Calculations on rhombohedral ZrHgSe2 in R-3m with DFT-r2SCAN yield an average volume per atom of 28.5 Å³ per atom.

With DFT-PBEsol, we obtain for trigonal ordered CdS0.75Se0.25 in P3m1 an average volume per atom of 25.6 Å³ per atom.

As measured, GeS2 (I-42d) has a volume of 22.88 Å³/atom (diffraction). With DFT (LDA), we obtain for monoclinic germanium disulfide in P21/c an average volume per atom of 22.2 Å³ per atom.

Calculations on Ga4NAs2Sb in I-4 with DFT (LDA) yield an average volume per atom of 20.1 Å³ per atom.

With r²SCAN+SOC, we obtain for trigonal In4Al2N5Sb in P3m1 an average volume per atom of 16.4 Å³ per atom.

With rVV10, we obtain for rhombohedral BiAsSeTe2 in R-3m an average volume per atom of 30.8 Å³ per atom.

Calculations on trigonal MgZn2O3 in P3m1 (biaxial ε∥ = +1%, (0001) plane) with DFT-PBEsol yield an average volume per atom of 12.0 Å³ per atom.

Calculations on TiMo2Al9 in Fmmm with HISS yield an average volume per atom of 14.9 Å³ per atom.

Calculations on tetragonal InAl2BN4 in P-42m (biaxial ε∥ = +3%, (001) plane) with PBEsol+D3(BJ) yield an average volume per atom of 10.4 Å³ per atom.

With DFT-r2SCAN, we obtain for tetragonal CsLiZnS2 in I-4m2 an average volume per atom of 23.1 Å³ per atom.

Calculations on orthorhombic Si3C in Pmn21 (biaxial ε∥ = -1%, (100) plane) with Tersoff (force field) yield an average volume per atom of 14.1 Å³ per atom.

In experiments on NiAl (Pm-3m), the volume is 11.96 Å³/atom (diffraction). Calculations on trigonal nickel monoaluminide in P3m1 with DFT-PBEsol yield an average volume per atom of 12.5 Å³ per atom.

Calculations on trigonal Al3BN2Sb2 in P3m1 with DFT-r2SCAN yield an average volume per atom of 16.7 Å³ per atom.

With DFT-HSE06, we obtain for orthorhombic ordered Ba0.5Sr0.5Cd2ZnAg in Amm2 an average volume per atom of 25.7 Å³ per atom.

Calculations on orthorhombic HfV2Si6 in C222 with vdW-DF yield an average volume per atom of 14.6 Å³ per atom.

Calculations on orthorhombic Lu4S3O4 in Amm2 with DFT-PBEsol yield an average volume per atom of 15.5 Å³ per atom.

With vdW-DF2, we obtain for monoclinic ordered Ba2Si0.5Ge0.5Te2Se2 in Pm an average volume per atom of 38.2 Å³ per atom.

With PET-MAD-S 1.6 (machine-learned potential), we obtain for tetragonal RbMgP in P4/nmm an average volume per atom of 26.8 Å³ per atom.

Calculations on CaLaPd2Sb2 in P-3m1 with DFT-PBEsol yield an average volume per atom of 24.0 Å³ per atom.

Calculations on B2PAs in P-4m2 (-2.4% uniaxial strain along [100]) with rMS-RPBEl yield an average volume per atom of 12.6 Å³ per atom.

With WC, we obtain for tetragonal YTaSbO in P4/nmm an average volume per atom of 19.2 Å³ per atom.

Calculations on MoW2 in Cmme with DFT-PBEsol yield an average volume per atom of 15.6 Å³ per atom.

Calculations on cubic LaCu4In in F-43m with DFT-HSE06 yield an average volume per atom of 17.1 Å³ per atom.

Calculations on Ir2Al2Ge in P-3m1 with DFT-PBEsol yield an average volume per atom of 15.5 Å³ per atom.